DFT results

Task: estimate the PBE+D3 result for the (110) surface of SnGeO4 (I41md) (9.4 Å film).
Answer: VBM depth below vacuum 7.8 eV

Q: What does PET-OMAD-S (machine-learned potential) give for a zirconium-on-titanium substitution (Zr_{Ti}) (site 2 of 3) in tantalum titanium silicide TaTi3Si4 (Pmmm) (1 in every 12 substituted)?
A: The substitution energy E_sub is 0.1 eV.

Q: What does DFT (PBEsol) give for the (11-20) surface of CuAl2SiN4 (P-6m2) (6.3 Å film)?
A: The mean nearest-neighbour distance is 1.816 Å, the film thickness t from the outermost nuclear positions is 5.957 Å and the shortest interatomic contact is 1.639 Å.

Task: estimate the DFT (PBEsol) result for a (0001) slab of indium gallium oxide InGaO3 (R-3) (film thickness 18.8 Å).
Answer: surface energy per unit area 1.2 J/m²

Task: estimate the PBE+D3(BJ) result for Sn4Se3S5 (Cm).
Answer: a 12.90 Å, b-axis lattice constant 7.456 Å, unit-cell edge length c 5.890 Å, density ρ 5.113 g cm⁻³, mean nearest-neighbour distance 2.620 Å and conventional-cell β 90.35 deg

Q: What does DFT (PBEsol) give for a neutral vacant arsenic site (Va_{As}) (next to 3 Al and 1 Ga) in gallium aluminum arsenide GaAl2As3 (Imm2) (30-atom host supercell)?
A: The average outward breathing displacement of the defect's nearest neighbours is -0.302 Å and the maximum host-atom displacement is 0.448 Å.

Experimentally, CoS2 (Pa-3) has an ordered moment of 0.9 μB (pyrite, for Co, 2 K).
Q: What does rSCAN give for cattierite (cobalt disulfide)?
A: The near-Fermi-level density of states (DOS, window half-width ≈ 0.4 eV) is 0.328 states/eV per atom, the spin polarization near EF is 91.99 % and the largest local spin magnetic moment μ_spin is 0.944 μB.

Task: estimate the DFT (PBEsol) result for an indium-on-germanium substitution (In_{Ge}) in GeSi3 (R-3) (1 in every 8 substituted) (remark: doubtful: it includes the strain energy of another functional's geometry).
Answer: substitution energy E_sub 0.5 eV